{"formula": "VPdAu", "sg": "#47", "case": "+2% uniaxial strain parallel to [001]", "xc": "GGA-PBEsol", "electronic DOS in a window of about ±0.2 eV centered on the Fermi energy [states/eV per atom]": 0.771, "strain-induced change in total energy [meV/atom]": 3.785, "applied uniaxial stress (σ > 0 for tension) [GPa]": 4.019}
{"formula": "Ti5WZn2", "sg": "#139", "xc": "r²SCAN+SOC", "electronic DOS in a window of about ±0.2 eV centered on the Fermi energy [states/eV per atom]": 1.272}
{"formula": "HfWS3Se", "sg": "#160", "case": "using the TiWS3Se cell parameters", "xc": "r²SCAN", "electronic DOS in a window of about ±0.2 eV centered on the Fermi energy [states/eV per atom]": 0.211}
{"formula": "Ta2Mo4C3", "sg": "#12", "case": "-2.4% (001) biaxial strain", "xc": "r²SCAN", "electronic DOS in a window of about ±0.2 eV centered on the Fermi energy [states/eV per atom]": 0.391, "strain-induced change in total energy [meV/atom]": 24.11, "half-trace of the in-plane stress tensor (compression negative) [GPa]": -13.10}
{"formula": "ZrGaNi6", "sg": "P4/mmm", "xc": "AM05", "electronic DOS in a window of about ±0.2 eV centered on the Fermi energy [states/eV per atom]": 0.807}
{"formula": "Ge2Si2C", "sg": "Imm2", "case": "-3.6% biaxial strain in the (100) plane, other dimensions held", "xc": "TM", "electronic DOS in a window of about ±0.2 eV centered on the Fermi energy [states/eV per atom]": 0.070}
{"formula": "Ti3Sn", "sg": "Pm-3m", "case": "+2.4% biaxial strain in the (110) plane", "xc": "r²SCAN", "electronic DOS in a window of about ±0.2 eV centered on the Fermi energy [states/eV per atom]": 1.277, "average electron speed at the Fermi level [10⁵ m/s]": 1.816, "strain-induced change in total energy [meV/atom]": 15.73, "half-trace of the in-plane stress tensor (compression negative) [GPa]": 5.586}
{"formula": "Sc2PdAuGa4", "sg": "#38", "xc": "GGA-PBEsol", "electronic DOS in a window of about ±0.2 eV centered on the Fermi energy [states/eV per atom]": 0.259}
{"formula": "LaAlO", "sg": "#129", "case": "+1% (001) biaxial strain", "xc": "HSE", "electronic DOS in a window of about ±0.2 eV centered on the Fermi energy [states/eV per atom]": 0.386}
{"formula": "Ca2In", "sg": "#63", "case": "pressurized to 1.5 GPa", "xc": "TASK", "remark": "doubtful", "electronic DOS in a window of about ±0.2 eV centered on the Fermi energy [states/eV per atom]": 0.540}
{"formula": "SrZn3Ga", "sg": "#107", "case": "+1.5% (110) biaxial strain", "xc": "WC", "electronic DOS in a window of about ±0.2 eV centered on the Fermi energy [states/eV per atom]": 0.437, "strain-induced change in total energy [meV/atom]": 3.351, "half-trace of the in-plane stress tensor (compression negative) [GPa]": 1.749}
{"formula": "Fe5Co2Pt2Ni", "sg": "P4mm", "case": "-1.2% biaxial strain in the (100) plane", "xc": "GGA-PBEsol", "electronic DOS in a window of about ±0.2 eV centered on the Fermi energy [states/eV per atom]": 0.854, "spin polarisation near the Fermi level [%]": -58.35, "largest single-site spin moment (m_max) [μ_B]": 2.849, "strain-induced change in total energy [meV/atom]": 4.297, "half-trace of the in-plane stress tensor (compression negative) [GPa]": -4.570}
{"formula": "Mg4CuPdGe2", "sg": "#187", "case": "+1% uniaxial strain parallel to [1-100]", "xc": "BEEF-vdW", "electronic DOS in a window of about ±0.2 eV centered on the Fermi energy [states/eV per atom]": 0.372, "strain-induced change in total energy [meV/atom]": 0.233, "applied uniaxial stress (σ > 0 for tension) [GPa]": 0.481}
{"formula": "D019 WIr3", "sg": "#194", "case": "under +2.25% shear between [11-20] and [1-100]", "xc": "r²SCAN", "electronic DOS in a window of about ±0.2 eV centered on the Fermi energy [states/eV per atom]": 0.520, "strain-induced change in total energy [meV/atom]": 5.292, "shear stress σ_s [GPa]": 5.154}
{"formula": "Ta2Ir5Co", "sg": "#38", "case": "-1% (001) biaxial strain", "xc": "GGA-PBEsol", "electronic DOS in a window of about ±0.2 eV centered on the Fermi energy [states/eV per atom]": 0.468, "strain-induced change in total energy [meV/atom]": 6.439, "half-trace of the in-plane stress tensor (compression negative) [GPa]": -7.177}
{"formula": "TaRh", "sg": "#11", "xc": "r²SCAN", "electronic DOS in a window of about ±0.2 eV centered on the Fermi energy [states/eV per atom]": 0.619, "average electron speed at the Fermi level [10⁵ m/s]": 4.952, "isotropic shear modulus μ (Hill approximation) [GPa]": 81.97, "polycrystalline Young's modulus (Hill) [GPa]": 221.2, "Poisson's ratio (Voigt–Reuss–Hill average)": 0.349, "polycrystalline longitudinal sound velocity [km/s]": 4.870}
{"formula": "SrSnS3", "sg": "#221", "case": "pressurized to 12 GPa", "xc": "r²SCAN+SOC", "electronic DOS in a window of about ±0.2 eV centered on the Fermi energy [states/eV per atom]": 0.297}
{"formula": "NiCu7", "sg": "I4/mmm", "xc": "r²SCAN", "electronic DOS in a window of about ±0.2 eV centered on the Fermi energy [states/eV per atom]": 0.369, "isotropic shear modulus μ (Hill approximation) [GPa]": 62.10, "polycrystalline Young's modulus (Hill) [GPa]": 166.2, "elastic stiffness c11 [GPa]": 215.7, "elastic stiffness c12 [GPa]": 144.7, "elastic stiffness c13 [GPa]": 152.6}
{"formula": "InBi", "sg": "#129", "case": "biaxially strained by +2.4% in the (110) plane, cell otherwise fixed", "xc": "HSE12", "remark": "doubtful: the k-mesh, or the interpolation on it, may be too coarse", "electronic DOS in a window of about ±0.2 eV centered on the Fermi energy [states/eV per atom]": 0.111}
{"formula": "MnWN2", "sg": "#194", "xc": "GGA-PBEsol", "electronic DOS in a window of about ±0.2 eV centered on the Fermi energy [states/eV per atom]": 0.408, "largest single-site spin moment (m_max) [μ_B]": 2.367, "magnetocrystalline anisotropy energy (positive for an easy axis) [meV/atom]": -0.167, "uniaxial magnetocrystalline anisotropy constant K_u (positive for easy axis) [MJ/m³]": -2.894, "μ_orb of the most magnetic element [μ_B]": 0.027, "isotropic shear modulus μ (Hill approximation) [GPa]": 189.0}
{"formula": "Mo3S5Te", "sg": "#156", "xc": "TM", "electronic DOS in a window of about ±0.2 eV centered on the Fermi energy [states/eV per atom]": 0.371}
{"formula": "Hf2VS4Te2", "sg": "P3m1", "xc": "r²SCAN", "electronic DOS in a window of about ±0.2 eV centered on the Fermi energy [states/eV per atom]": 0.360, "spin polarisation near the Fermi level [%]": 59.93, "largest single-site spin moment (m_max) [μ_B]": 1.601}
{"formula": "IrB", "sg": "#63", "case": "+3% (010) biaxial strain", "xc": "GGA-PBEsol", "electronic DOS in a window of about ±0.2 eV centered on the Fermi energy [states/eV per atom]": 0.110, "strain-induced change in total energy [meV/atom]": 34.19, "half-trace of the in-plane stress tensor (compression negative) [GPa]": 15.71}
{"formula": "HfNi4Zn2Ge", "sg": "#123", "xc": "HSE", "electronic DOS in a window of about ±0.2 eV centered on the Fermi energy [states/eV per atom]": 0.287, "isotropic shear modulus μ (Hill approximation) [GPa]": 58.40, "polycrystalline Young's modulus (Hill) [GPa]": 156.3, "elastic stiffness c11 [GPa]": 272.1, "elastic stiffness c12 [GPa]": 74.89, "elastic stiffness c13 [GPa]": 135.1}
{"formula": "ThCu2Sb2", "sg": "#164", "case": "+0.75% (0001) biaxial strain", "xc": "HSE", "electronic DOS in a window of about ±0.2 eV centered on the Fermi energy [states/eV per atom]": 0.074}
{"formula": "Sr2Ag2CoO2Se2", "sg": "#139", "xc": "r²SCAN", "electronic DOS in a window of about ±0.2 eV centered on the Fermi energy [states/eV per atom]": 0.478, "spin polarisation near the Fermi level [%]": -89.24, "largest single-site spin moment (m_max) [μ_B]": 2.286, "expt.": "ordered moment 3.7 μB (for Co, 5 K, powder neutron diffraction)"}
{"formula": "Ti5Al2C3 MAX phase", "case": "ε = +2% along [11-20], all other strain components zero", "xc": "HSE", "electronic DOS in a window of about ±0.2 eV centered on the Fermi energy [states/eV per atom]": 0.228, "strain-induced change in total energy [meV/atom]": 5.887, "applied uniaxial stress (σ > 0 for tension) [GPa]": 7.106}
{"formula": "orthorhombic NiGe", "sg": "Pnma", "case": "-0.5% uniaxial strain along [001]", "xc": "GGA-PBEsol", "electronic DOS in a window of about ±0.2 eV centered on the Fermi energy [states/eV per atom]": 0.270, "strain-induced change in total energy [meV/atom]": 0.160, "applied uniaxial stress (σ > 0 for tension) [GPa]": -0.685}
{"formula": "Mn2Co4AlGe", "sg": "#123", "case": "+3% uniaxial strain parallel to [001]", "xc": "r²SCAN+SOC", "electronic DOS in a window of about ±0.2 eV centered on the Fermi energy [states/eV per atom]": 0.460, "largest single-site spin moment (m_max) [μ_B]": 3.124, "highest atom-resolved orbital moment m_L in absolute value [μ_B]": 0.013}
{"formula": "NbV2Si", "sg": "#40", "case": "+0.5% (100) biaxial strain", "xc": "DFT-LDA", "electronic DOS in a window of about ±0.2 eV centered on the Fermi energy [states/eV per atom]": 1.421}
{"formula": "Pt3In", "sg": "#139", "xc": "GGA-PBEsol", "electronic DOS in a window of about ±0.2 eV centered on the Fermi energy [states/eV per atom]": 0.886, "average electron speed at the Fermi level [10⁵ m/s]": 3.375}
{"formula": "HfZr3Ni2Ge2Si2", "sg": "#8", "case": "pressurized to 2.5 GPa", "xc": "OFR2", "electronic DOS in a window of about ±0.2 eV centered on the Fermi energy [states/eV per atom]": 0.567}